Computed values

| Compound | Space group | System | Theory | Result | lab value |
|---|---|---|---|---|---|
| Ge$_{2}$Bi$_{2}$Te$_{5}$ | Cm | -1% (100) biaxial strain | DFT (PBE) | lattice parameter a 13.78 Å; b 6.152 Å; lattice constant c 9.661 Å; mass per unit volume 6.672 g/cm3; average nearest-neighbor distance ⟨d$_{NN}$⟩ 2.882 Å; smallest first-neighbour distance of tellurium 2.753 Å | unstrained Ge2Bi2Te5 (trigonal, P-3m1): density 7.17 g/cm³ (293 K, from X-ray cell) |
| sinoite (Si$_{2}$N$_{2}$O) | - | uniaxially strained by -2.4% along [100] | DFT (LDA) | lattice parameter a 8.674 Å; b 5.533 Å; lattice constant c 4.857 Å; mass per unit volume 2.855 g/cm3; average nearest-neighbor distance ⟨d$_{NN}$⟩ 1.656 Å; smallest first-neighbour distance of silicon 1.617 Å | Si2N2O (Cmc21): a = 8.871, b = 5.491, c = 4.85 Å (diffraction, on the paper's own axes); unstrained Si2N2O (sinoite, Cmc21): density 2.84 g/cm³ (calculated from X-ray cell) |
| Sr$_{2}$CoAlO$_{5}$ (strontium cobalt aluminum oxide) | Ima2 | - | PBE+U | lattice parameter a 15.30 Å; b 5.772 Å; lattice constant c 5.434 Å | - |
| Mg4CBr4 | I4/mmm | - | DFT (r2SCAN) | lattice parameter a 4.760 Å; lattice constant c 15.79 Å; mass per unit volume 3.980 g/cm3; average nearest-neighbor distance ⟨d$_{NN}$⟩ 2.575 Å; smallest first-neighbour distance of bromine 2.874 Å; longest Br–X distance (X = first-shell neighbor) 2.902 Å | - |
| HfZrC2 | P4/mmm | - | DFT (LDA) | lattice parameter a 3.262 Å; lattice constant c 4.612 Å; mass per unit volume 9.937 g/cm3; average nearest-neighbor distance ⟨d$_{NN}$⟩ 2.306 Å; smallest first-neighbour distance of hafnium 2.306 Å; longest Hf–X distance (X = first-shell neighbor) 2.307 Å | - |
| Ba$_{2}$TiSnO$_{6}$ (barium titanium tin oxide) | Pmm2 | +0.5% (010) biaxial strain | DFT (PBEsol) | lattice parameter a 4.075 Å; b 8.042 Å; lattice constant c 4.123 Å; mass per unit volume 6.603 g/cm3; average nearest-neighbor distance ⟨d$_{NN}$⟩ 2.136 Å; smallest first-neighbour distance of tin 2.037 Å | - |
| NaSrTa$_{2}$O$_{6}$ (sodium strontium tantalum oxide) | Cmmm | -1% (001) biaxial strain | DFT (LDA) | lattice parameter a 7.757 Å; b 7.780 Å; lattice constant c 4.005 Å; mass per unit volume 7.812 g/cm3; average nearest-neighbor distance ⟨d$_{NN}$⟩ 2.096 Å; smallest first-neighbour distance of oxygen 1.974 Å | - |
| CaHfO2S | P4/mmm | at 3 GPa | DFT (PBE) | lattice parameter a 4.062 Å; lattice constant c 5.106 Å; mass per unit volume 5.571 g/cm3; average nearest-neighbor distance ⟨d$_{NN}$⟩ 2.304 Å | - |